Simulation summary

Al₃RhCo₂ (P-3m1, trigonal) was studied in PET-OMAD-S (machine-learned potential), where its bulk modulus equals 184 GPa. TaMo₂C₂N (P-3m1, trigonal) was studied in r2SCAN meta-GGA, where its bulk modulus equals 335 GPa. iron pyrite (FeS₂) was studied in DFT (PBEsol), where its bulk modulus equals 183 GPa. Experimentally, FeS2 (Pa-3) has a bulk modulus of 143 GPa (pyrite, from measured single-crystal elastic constants). Within DFT (PBEsol), Mg₃STe₂ (I-4m2, tetragonal) is found to have a bulk modulus of 42 GPa. tantalum phosphide (I4₁md, tetragonal) was studied in PET-OMAD-S (machine-learned potential), where its bulk modulus equals 202 GPa. Experiment gives it a bulk modulus of 225 GPa (synchrotron XRD in a diamond anvil cell). SiSn (P-6m2, hexagonal) (+1.5% biaxial strain in the (0001) plane) was studied in DFT (PBEsol), where its bulk modulus equals 55 GPa. Within DFT (PBEsol), zinc-blende GaP (F-43m) is found to have a bulk modulus of 85 GPa. As measured, it has a bulk modulus of 88.2 GPa (300 K, from measured elastic constants). Within DFT (PBEsol), zinc-blende GaAs (F-43m) is found to have a bulk modulus of 69 GPa. Experimentally, it has a bulk modulus of 75.5 GPa (zincblende, 300 K).